compound	symmetry	system	experiment	theory	remark	bulk modulus K [GPa]
InN	-	-	bulk modulus 126 GPa (wurtzite)	PBE+D3(BJ)	-	124
Ba2ZrSnO6	P4/mmm	-	-	MACE-MPA-0 (machine-learned potential)	-	141
L12 Pd3Pt	-	-	-	GGA-PBE	-	189
Nb4VC2N3	P-6m2	-	-	MACE-MPA-0 (machine-learned potential)	-	356
IrAl3	Pm-3m	-	-	GGA-PBEsol	-	166
Ba3ZrPb2O9	P4/mmm	-	-	MACE-MPA-0 (machine-learned potential)	-	113
InBSb2	R3m	-	-	GGA-PBE	-	50
Fe	Fm-3m	-	Fe (Im-3m): bulk modulus 172 GPa (polycrystal, 298 K)	DFT-LDA	-	344
SnSTe	F-43m	-	-	GGA-PBEsol	-	35
Li2TaAsO6	R-3	-	-	MACE-MPA-0+D3(BJ) (machine-learned potential)	-	169
FeCoNi	P3m1	-	FeCoNi (alloy, Fm-3m): bulk modulus 177 GPa (from single-crystal sound velocities)	MEAM (force field)	-	200
CeSn3	Pm-3m	-	bulk modulus 55 GPa	GGA-PBEsol	-	72
Ta3GeSi5	Cm	-	-	PET-OMat-S (machine-learned potential)	-	168
AgZn	R-3m	-	-	GGA-PBEsol	-	111
YScN2	P4/mmm	-	-	DFT-LDA	-	198
Hf3RuN4	R-3m	-	-	PET-OMat-S (machine-learned potential)	-	266
Mg2Zn4SSe5	P3m1	-	-	GGA-PBE	-	53
YLuSi2O7	C2/m	-	-	MACE-MPA-0 (machine-learned potential)	-	142
ordered AlP0.5As0.5	R3m	-	-	PET-OMat-S+D3(BJ) (machine-learned potential)	-	81
Zn5HgSe2Te4	P3m1	-	-	PET-MAD-S 1.6 (machine-learned potential)	-	48
Fe2PtPd	Pmmm	-	-	EAM (force field)	-	187
CaPb3	Pm-3m	on the lattice of LaPb3	-	GGA-PBEsol	-	42
TaAu7	Im-3m	-	-	EAM (force field)	doubtful: the cell is unstable against strain in DFT	155
fcc Y	Fm-3m	-	Y (P63/mmc): bulk modulus 41.2 GPa (CRC Handbook value)	revTPSS	-	40